| compound | symmetry | case | theory | remark | result | measured |
|---|---|---|---|---|---|---|
| tetragonal Ca2Au4InAl3 | P-4m2 | neutral calcium interstitial, 30-atom cell, from the pure elements | r2SCAN | doubtful | E_form 2.08 eV | - |
| orthorhombic Hg2Zn3S5 | Imm2 | (100)-oriented surface, 5.9 Å film | HISS+SOC | - | calculated lowest direct band-gap energy E_dir 3.076 eV | - |
| monoclinic Mn2GeBr6 | C2/m | chromium replacing manganese, 1 in 8 | PBEsol+DMFT | - | largest screened d-shell local moment in the paramagnetic phase 4.871 μ_B; largest instantaneous d-shell magnetic moment 4.884 μ_B | - |
| Ag3As2O8 | P-1 | neutral O vacancy (site 4 of 4), 26-atom cell | r2SCAN | - | maximum atomic displacement in the host lattice 0.296 angstrom | - |
| monoclinic Rb2Ba3Cu2Sb2S10 | C2/m | neutral hydrogen in an interstitial position, 38-atom cell | r2SCAN | - | calculated width of the largest electronic gap close to EF 1.502 eV; calculated ε(lowest unoccupied) − ε(highest occupied) 0.000 eV | - |
| α-quartz GeO2 | P3121 | Ni substituting for Ge, 1 in 9 | r2SCAN+rVV10 | - | net μ_spin per cell 4 μ_B; maximum spin magnetic moment on a single atom 2.094 μ_B | - |
| monoclinic W3MoS7Se | Pm | - | rev-vdW-DF2 | - | calculated width of the largest electronic gap close to EF 0.876 eV; calculated ε(lowest unoccupied) − ε(highest occupied) 0.876 eV | - |
| trigonal ZrRh3Zn2 | P-3m1 | (10-10)-oriented surface, 7.5 Å film | r2SCAN | - | γ_surf 2.12 J/m2 | - |
| Nb2Se | - | tungsten replacing niobium (13-fold site) in a sheet, 1 in 16 | HSE06 | doubtful | work function φ 3.96 eV | - |
| Ca3Pt2Ge3 | P21/m | neutral C interstitial, 32-atom cell, from the pure elements | r2SCAN | - | E_form 2.64 eV | - |
| tetragonal TaB2 | I41/amd | - | PBEsol | - | B0 321 GPa | TaB2 (AlB2-type hexagonal, P6/mmm): bulk modulus 336.3 GPa (powder, equation of state from high-pressure X-ray diffraction) |
| tetragonal TiP | I41md | - | vdW-DF-C09 | - | electronic DOS in a window of about ±0.4 eV centered on the Fermi energy 0.889 states/eV per atom; DOS spin polarization near EF -1.98 %; maximum spin magnetic moment on a single atom 0.306 μ_B | - |